Calculated properties

Formula	Space group	Case	Method	Remark	Theoretical Eg [eV]	observed
SrMgCu2Hg2	P-3m1, no. 164	-	HSE12s	-	0.0	-
YPtSb	F-43m	-2.25% uniaxial strain along [111], other dimensions held	r2SCAN0	-	1.5	unstrained YPtSb (F-43m): band gap = 0.16 eV (high-temperature resistivity)
Ca2TeH2	I4/mmm, no. 139	-	LDA	-	1.1	-
NbCdI4	C2/m, no. 12	in the unit cell of VCdI4	vdW-DF2	-	0.0	-
Ge3S2Se4	P-3m1, no. 164	-	HSE12s	doubtful	0.3	-
Y2Ni4Si2AsP	Amm2, no. 38	-	BLYP	-	0.0	-
LaInO3	P63/mmc, no. 194	+2.4% equibiaxial strain in (0001), other strain components zero	M06	-	3.8	-
Mg4Zn2S3Se3	P3m1	on the lattice of Cd4Zn2S3Se3	HSE06	-	2.9	-
ScGaN2	P-3m1	-	PBEsol0	-	2.2	-
K2CaSn2S4	C2/m, no. 12	+3.6% biaxial strain parallel to (100)	PBEsol	-	1.0	-
LaTeF	R-3m, no. 166	-	HSE06	-	1.6	-
YAlN2	P3m1	-	GW (G0W0 from r2SCAN)	-	2.7	-
Sr6SSe3Te2	C2/m, no. 12	-	GW (G0W0 from HSE06)	-	3.2	-
Cd7Sn3	C2/m, no. 12	-	HSE06	-	0.0	-
Ca2FeCo3Si2P2	C2	-1.2% biaxial strain in the (001) plane	HSE06	-	0.0	-
ClF3	Cmc21, no. 36	-	HSE06+D3(BJ)	-	4.5	-
Sr2CaO3	P-3m1	-	r2SCAN	-	3.8	-
RbMoTeO6	P312, no. 149	under uniaxial strain of -1% in the [0001] direction	OFR2	-	0.0	-
YTaN2	P63/mmc	-	WC	-	0.0	-
W2RuAl3	P63/mmc, no. 194	-	MS1	-	0.0	-
zinc-blende ZnS	F-43m	+2% uniaxial strain along [001], other dimensions held	LDA	-	1.8	unstrained ZnS (β, F-43m): band gap = 3.6 eV (0 K)
Ba3ZrTi2O9	P-3m1, no. 164	-	HSE12s	-	3.9	-
Zn3Al	Cmmm, no. 65	-	HSE06	doubtful: it relaxed to a cell whose proportions differ from the given one's by over 8%	0.0	-
β-PtO2	Pnnm	-	HSE06	-	1.8	PtO2 (P-3m1): band gap = 1.8 eV (nanostructure, quoted from Jin et al.)
PdPtSi2	Pmn21, no. 31	-	HSE06	-	0.0	-
Mg3ZnGa2Al3	P-62m, no. 189	-	vdW-DF3-opt1	-	0.0	-
InScMo2O8	P-3m1, no. 164	in the unit cell of InAlMo2O8	TM	-	1.7	-
B3Al4P3As4	R3m, no. 160	-	HSE06	-	1.3	-
Ag2CdI4	I-42m	+2.4% biaxial strain in the (100) plane	HSE06	-	2.9	-
ZrPdAuZn	F-43m, no. 216	-	SCAN	-	0.0	-
TiRhAg2	I4/mmm, no. 139	under an applied pressure of 3 GPa	HSE06	-	0.0	-
HfZr2Se3Te3	P3m1	at 3 GPa	rVV10	-	0.0	-